Simulation summary

* Ge6MgRh4 (space group I-42m): PET-OMAD-S (machine-learned potential) volume per atom 16.8 Å^3/atom
* CHfNb (space group Cm): r2SCAN meta-GGA volume per atom 15.1 Å^3/atom
* Pb4SeTe3 (space group P-1): MACE-MPA-0 (machine-learned potential) volume per atom 34.1 Å^3/atom
* AgAuLa6O12 (space group C2/m): r2SCAN meta-GGA volume per atom 15.5 Å^3/atom
* ordered SrAl0.5In0.5 (space group Cm): DFT (PBEsol) volume per atom 37.5 Å^3/atom
* Au4PdSn (space group P-1): DFT (PBEsol) volume per atom 17.3 Å^3/atom
* ordered Sn0.6Ge0.4Se2 (space group C2/m): r2SCAN+D3(BJ) volume per atom 24.9 Å^3/atom
* Al3CuGe2Mg3 (space group P-62m): DFT (PBEsol) volume per atom 17.2 Å^3/atom
* H6MnNaRb2 (space group P-3m1): HSE06 hybrid DFT volume per atom 17.7 Å^3/atom
* As6CsNa15Rb2 (space group P31m): r2SCAN+rVV10 volume per atom 28.7 Å^3/atom
* tantalum pentoxide (space group C2/m): HSE06 hybrid DFT volume per atom 18.0 Å^3/atom [measured: Ta2O5 (Pmmm): volume 12.73 Å³/atom (diffraction)]
* ordered Hf0.5Zr0.5Se0.25S0.75Te (space group Cm): rev-vdW-DF2 volume per atom 26.1 Å^3/atom